compound & symmetry & case & experimental value & theory & remark & vacuum work function [eV] \\
\hline
Fe$_3$Co$_2$ (010) surface & Fmmm & thickness t = 7.9 Å & - & DFT (PBEsol) & - & 5.0 \\
3R-ZnIn$_2$S$_4$ & - & freestanding sheet, thickness 1 layer & - & DFT-LDA & doubtful & 6.7 \\
HfS$_2$ & - & Sb substituting for S (Sb$_\text{S}$) in a sheet, 7.14% Sb doping & - & DFT (PBEsol) & - & 5.8 \\
TiTaC$_2$ (110) surface & P4/mmm & thickness t = 6.6 Å & - & optB88-vdW & - & 4.0 \\
4H-NbSe$_2$ & P-6m2 & freestanding sheet, layer count 3 & NbSe2 (P63/mmc): work function = 5.9 eV & PBE+D3(BJ) & - & 5.6 \\
alpha-MoGe$_2$ (010) surface & - & thickness t = 3.5 Å & - & DFT (PBEsol) & - & 4.3 \\
PdNiInSb & - & (100) film, about 7 Å thick (on the ordered crystal's own axes) & - & r2SCAN meta-GGA & - & 4.5 \\
TaMoS$_4$ & Pmmn & freestanding sheet, thickness 1 layer & - & PBE+D3(BJ) & - & 5.9 \\
B2 RuTi & Pm-3m & (110) surface, 6.5 Å film & - & r2SCAN meta-GGA & - & 4.6 \\
TiNbAlC (10-10) surface & P-3m1 & thickness t = 10.6 Å & - & DFT (PBEsol) & - & 3.9 \\
GaSb (100) surface & I-4m2 & thickness t = 10.9 Å & GaSb (F-43m): work function = 4 eV (single crystal, (100) face, p-type) & DFT (PBEsol) & - & 4.4 \\
TiTaAl$_4$ (010) surface & Amm2 & thickness t = 3.9 Å & - & DFT (PBE) & - & 4.2 \\